Calculated properties

compound & symmetry & functional & ΔEf [eV/atom] & lab value \\
\hline
nickel monosilicide & F-43m, cubic & GGA-PBE & 0.2 & NiSi (Pnma): formation enthalpy = -86.3 kJ/mol \\